DFT results

At the optB88-vdW level, Zr$_2$Al$_3$ (P4/m) shows an energy of formation of -0.50 eV/atom. In experiments on Zr2Al3 (Fdd2), the formation enthalpy is -270 kJ/mol (Knudsen effusion). At the HSE06 hybrid DFT level, CdGaAsSe (R3m) shows an energy of formation of -0.57 eV/atom. At the DFT-LDA level, NaBeSb (P$\bar{6}$m2) shows an energy of formation of -0.14 eV/atom. At the HSE06 hybrid DFT level, Sn3Ge2Si (P3m1) (remark: doubtful: it includes the strain energy of another functional's geometry) shows an energy of formation of 0.07 eV/atom. According to DFT-LDA, TaCu$_2$Al (P4/mmm) has an energy of formation of -0.12 eV/atom. According to HSE06 hybrid DFT, Zr2Nb2CN3 (Cmmm) (remark: doubtful: it includes the strain energy of another functional's geometry) has an energy of formation of -1.30 eV/atom. According to PET-MAD-S 1.6 (machine-learned potential), Rb$_2$NaAsF$_6$ (Fm$\bar{3}$m) has an energy of formation of -2.72 eV/atom. According to r2SCAN meta-GGA, CaFeO$_2$ (P4/mmm) has an energy of formation of -2.25 eV/atom. According to rVV10, HfSnS$_2$Se$_2$ (Cm) has an energy of formation of -0.89 eV/atom. According to rVV10, ordered WS$_{1.2}$Se$_{0.8}$ (Cm) has an energy of formation of -0.72 eV/atom. At the optB86b-vdW level, LaNi$_2$PN (Cmcm) (remark: doubtful: it includes the strain energy of another functional's geometry) shows an energy of formation of -0.96 eV/atom. At the GGA-PBEsol level, CaAg4Sb2 (R-3m) shows an energy of formation of -0.29 eV/atom.